DFT results

| compound | space group | system | method | result | observed |
|---|---|---|---|---|---|
| 1T-titanium diselenide | P$\bar{3}$m1 | +2.4% uniaxial strain along [11-20] | r2SCAN+D3(BJ) | lattice constant a 3.543 Å; lattice constant c 5.994 Å; density 5.171 g/cm³; mean distance to the nearest neighbour 2.539 Å; shortest distance from Ti to its first shell of neighbours 2.539 Å; longest distance from Ti to its first shell of neighbours 2.560 Å | unstrained TiSe2 (1T, normal (high-temperature) phase, P-3m1): a = 3.527, c = 5.994 Å; unstrained TiSe2 (hexagonal, P-3m1): density = 5.26 g/cm³ |
| Ag$_2$Ga$_2$GeO$_6$ | C2/m | at 9 GPa | HSE06 | lattice constant a 4.983 Å; lattice constant b 8.642 Å; lattice constant c 5.907 Å; density 6.840 g/cm³; mean distance to the nearest neighbour 1.940 Å | - |
| Ra$_2$LaSbO$_6$ | R$\bar{3}$ | +0.75% uniaxial strain along [11-20] | GGA-PBEsol | lattice constant a 6.152 Å; lattice constant c 14.98 Å; density 8.165 g/cm³; mean distance to the nearest neighbour 2.229 Å; shortest distance from Ra to its first shell of neighbours 2.942 Å; longest distance from Ra to its first shell of neighbours 3.241 Å | - |
| NaCd$_2$InS$_4$ | I$\bar{4}$2m | - | r²SCAN | lattice constant a 6.070 Å; lattice constant c 11.29 Å; density 3.919 g/cm³; mean distance to the nearest neighbour 2.521 Å; mean distance from S to its 4 nearest neighbours 2.571 Å | - |
| K$_2$NbRuO$_6$ | Fm$\bar{3}$m | - | r²SCAN | lattice constant a 7.859 Å; density 5.038 g/cm³; mean distance to the nearest neighbour 2.113 Å | - |
| Mg3ZnTe4 | P-43m | +4.5% biaxial strain in the (111) plane | r²SCAN | lattice constant a 6.507 Å; density 3.925 g/cm³; mean distance to the nearest neighbour 2.749 Å; shortest distance from Te to its first shell of neighbours 2.675 Å; longest distance from Te to its first shell of neighbours 2.869 Å; strain normal to the (111) plane -3.218 % | - |
| Ti$_4$Ta$_4$SiGe$_3$ | Amm2 | -1.2% biaxial strain in the (100) plane | GGA-PBEsol | lattice constant a 5.342 Å; lattice constant b 5.250 Å; lattice constant c 13.91 Å; density 9.885 g/cm³; mean distance to the nearest neighbour 2.575 Å; shortest distance from Ge to its first shell of neighbours 2.550 Å | - |
| ScInN2 | P3m1 | -4.5% uniaxial strain along [1-100] | r²SCAN | lattice constant a 3.452 Å; lattice constant c 5.572 Å; density 5.258 g/cm³; mean distance to the nearest neighbour 2.108 Å; shortest distance from In to its first shell of neighbours 2.145 Å; longest distance from In to its first shell of neighbours 2.180 Å | - |
| CaSnPbTe$_3$ | Imm2 | - | r²SCAN | lattice constant a 4.559 Å; lattice constant b 6.428 Å; lattice constant c 13.72 Å; density 6.188 g/cm³; mean distance to the nearest neighbour 3.196 Å | - |
| Ta$_2$Nb | C2/m | - | GGA-PBEsol | lattice constant a 4.644 Å; lattice constant b 4.627 Å; lattice constant c 5.440 Å; density 14.29 g/cm³; mean distance to the nearest neighbour 2.828 Å; mean distance from Nb to its 8 nearest neighbours 2.832 Å | - |
| ScCu$_2$GaO$_4$ | P$\bar{3}$m1 | - | r²SCAN | lattice constant a 3.099 Å; lattice constant c 11.45 Å; density 5.331 g/cm³; mean distance to the nearest neighbour 1.894 Å; shortest distance from O to its first shell of neighbours 1.833 Å; longest distance from O to its first shell of neighbours 2.034 Å | - |
| MnFe$_2$Co$_3$ | P4/mmm | - | r²SCAN | lattice constant a 2.841 Å; lattice constant c 8.558 Å; density 8.254 g/cm³; mean distance to the nearest neighbour 2.444 Å; shortest distance from Co to its first shell of neighbours 2.423 Å; longest distance from Co to its first shell of neighbours 2.999 Å | - |
| HfGeSe$_4$ | I4$_1$/a | - | r²SCAN | lattice constant a 6.266 Å; lattice constant c 13.95 Å; density 6.874 g/cm³; mean distance to the nearest neighbour 2.479 Å; shortest distance from Hf to its first shell of neighbours 2.705 Å; longest distance from Hf to its first shell of neighbours 2.897 Å | - |
| Mg$_3$HgS$_4$ | P$\bar{4}$3m | - | r²SCAN | lattice constant a 5.719 Å; density 3.567 g/cm³; mean distance to the nearest neighbour 2.462 Å | - |
| ZnHgTe2 | P3m1 | -3% biaxial strain in the (11-20) plane | r²SCAN | lattice constant a 4.404 Å; lattice constant c 14.35 Å; density 6.968 g/cm³; mean distance to the nearest neighbour 2.679 Å; shortest distance from Hg to its first shell of neighbours 2.766 Å; longest distance from Hg to its first shell of neighbours 2.796 Å | - |
| C$_3$S$_2$ (carbon subsulfide) | Cmce | - | HSE06+D3 | lattice constant a 6.561 Å; lattice constant b 5.295 Å; lattice constant c 13.47 Å; density 1.421 g/cm³; mean distance to the nearest neighbour 1.380 Å; shortest distance from S to its first shell of neighbours 1.542 Å | - |
| Ta$_4$V$_3$ | P6/mmm | - | r²SCAN | lattice constant a 4.970 Å; lattice constant c 5.290 Å; density 12.86 g/cm³; mean distance to the nearest neighbour 2.619 Å | - |
| Rb$_2$PdBr$_4$ (rubidium tetrabromopalladate) | I4/mmm | - | r²SCAN | lattice constant a 7.615 Å; lattice constant c 9.117 Å; density 3.750 g/cm³; mean distance to the nearest neighbour 2.768 Å | - |
| SrHg$_2$Al$_2$ | Fmmm | - | r²SCAN | lattice constant a 6.199 Å; lattice constant b 6.208 Å; lattice constant c 12.15 Å; density 7.711 g/cm³; mean distance to the nearest neighbour 2.857 Å; mean distance from Hg to its 5 nearest neighbours 2.747 Å | - |
| Zr$_5$Mo | C2/m | +2.4% biaxial strain in the (001) plane | r²SCAN | lattice constant a 11.37 Å; lattice constant b 3.495 Å; lattice constant c 7.230 Å; density 6.830 g/cm³; mean distance to the nearest neighbour 2.905 Å; shortest distance from Zr to its first shell of neighbours 2.840 Å | - |
| Ba$_3$CaSe$_4$ | P4/mmm | - | r²SCAN | lattice constant a 4.611 Å; lattice constant c 12.94 Å; density 4.633 g/cm³; mean distance to the nearest neighbour 3.141 Å; shortest distance from Ba to its first shell of neighbours 3.147 Å; longest distance from Ba to its first shell of neighbours 3.416 Å | - |
| KRbMg$_3$GeP$_4$ | P2 | +2.4% uniaxial strain along [001] | HSE06 | lattice constant a 5.971 Å; lattice constant b 5.976 Å; lattice constant c 7.839 Å; density 2.543 g/cm³; mean distance to the nearest neighbour 2.679 Å; shortest distance from P to its first shell of neighbours 2.399 Å | - |
| RaAuSeF | P4/nmm | - | HSE06 | lattice constant a 4.469 Å; lattice constant c 9.430 Å; density 9.188 g/cm³; mean distance to the nearest neighbour 2.749 Å; shortest distance from Ra to its first shell of neighbours 2.733 Å; longest distance from Ra to its first shell of neighbours 2.733 Å | - |
| SrPd$_2$In | P6$_3$/mmc | -0.5% uniaxial strain along [11-20] | r²SCAN | lattice constant a 4.623 Å; lattice constant c 10.29 Å; density 7.273 g/cm³; mean distance to the nearest neighbour 2.812 Å; shortest distance from Sr to its first shell of neighbours 3.107 Å; longest distance from Sr to its first shell of neighbours 3.712 Å | - |
| Ca2V2O7 | P-1 | - | r²SCAN | lattice constant a 6.667 Å; lattice constant b 6.952 Å; lattice constant c 7.022 Å; density 3.370 g/cm³; mean distance to the nearest neighbour 1.820 Å | a = 6.668, b = 6.923, c = 7.018 Å (powder XRD, on the paper's own axes) |
| SrCaMgPAs | Cmc21 | at 0.5 GPa | HSE06 | lattice constant a 4.301 Å; lattice constant b 16.58 Å; lattice constant c 7.213 Å; density 3.330 g/cm³; mean distance to the nearest neighbour 2.750 Å; shortest distance from Sr to its first shell of neighbours 3.073 Å | - |
| LaNbO4 | I41/a | - | r²SCAN | lattice constant a 5.406 Å; lattice constant c 11.62 Å; density 5.783 g/cm³; mean distance to the nearest neighbour 1.974 Å | LaNbO4 (monoclinic, C2/c): density = 5.906 g/cm³ (powder, X-ray density, XRD unit cell) |
| paraelectric barium aluminate | - | - | r²SCAN | lattice constant a 5.204 Å; lattice constant c 8.894 Å; density 4.065 g/cm³; mean distance to the nearest neighbour 1.910 Å; mean distance from Al to its 4 nearest neighbours 1.749 Å | a = 5.22, c = 8.78 Å (H2_8); BaAl2O4 (P63): density = 3.99 g/cm³ |
| MgBeGe$_2$P$_4$ | I$\bar{4}$ | - | r²SCAN | lattice constant a 5.427 Å; lattice constant c 10.71 Å; density 3.183 g/cm³; mean distance to the nearest neighbour 2.282 Å; shortest distance from Ge to its first shell of neighbours 2.326 Å; longest distance from Ge to its first shell of neighbours 2.355 Å | - |
| Cu$_2$ZnHfS$_4$ | I$\bar{4}$2m | - | r²SCAN | lattice constant a 5.450 Å; lattice constant c 10.62 Å; density 5.256 g/cm³; mean distance to the nearest neighbour 2.324 Å; shortest distance from S to its first shell of neighbours 2.307 Å; longest distance from S to its first shell of neighbours 2.409 Å | - |
| Na$_3$AlP$_2$ | Ibam | - | r²SCAN | lattice constant a 6.758 Å; lattice constant b 13.20 Å; lattice constant c 6.003 Å; density 1.959 g/cm³; mean distance to the nearest neighbour 2.634 Å | a = 6.764, b = 13.176 Å (diffraction, on the paper's own axes), density = 1.94 g/cm³ (orthorhombic, X-ray density) |
| BeCu2GeTe4 | I-4 | - | r²SCAN | lattice constant a 5.926 Å; lattice constant c 11.67 Å; density 5.828 g/cm³; mean distance to the nearest neighbour 2.505 Å; mean distance from Te to its 4 nearest neighbours 2.555 Å | - |